First-principles data

cubic calcium europium gold arsenide (CaEuAuAs) [F-43m] was studied in r2SCAN, where its N(E_F) including spin-orbit coupling equals 0.11 per eV per atom.

Within r2SCAN, tetragonal calcium palladium silicide (CaPd2Si2) [I4/mmm] is found to have a mean Bader effective charge Q_B of Ca of 1.42 e, a mean Bader effective charge Q_B of Pd of -0.80 e and a mean Bader effective charge Q_B of Si of 0.09 e.

CaYNi2Al4 [Amm2] was studied in r2SCAN, where its mean Bader effective charge Q_B of Ca equals 1.32 e, its mean Bader effective charge Q_B of Y equals 1.60 e, its mean Bader effective charge Q_B of Ni equals -3.07 e and its mean Bader effective charge Q_B of Al equals 0.81 e.

Within r2SCAN, orthorhombic calcium yttrium gold selenide (CaYAuSe3) [Cmcm] is found to have a shortest Au–Se bond length of 2.57 Å, a shortest Y–Se bond length of 2.89 Å and a shortest Ca–Se bond length of 3.00 Å.

Within r²SCAN+rVV10, tetragonal CsRbH2Cl4 [I422] is found to have an E_form of -1.51 eV/atom.

Within r²SCAN+rVV10, monoclinic C3H2KN5O5 [P21/c] is found to have a volume of 11.1 A^3/atom. Experimentally, it has a volume of 11.49 Å³/atom (173 K, diffraction).

Within r²SCAN+rVV10, orthorhombic rubidium manganese tin selenide (Rb2MnSnSe4) [Fddd] is found to have a net magnetic moment μ of 0.00 Bohr magnetons per atom.

Within r²SCAN+U, MnTi2SbO8 [Cmmm] is found to have a C11 of 447 GPa, a C12 of 8.4 GPa, a C13 of 150 GPa, a C22 of 392 GPa, a C23 of 124 GPa and a C33 of 471 GPa.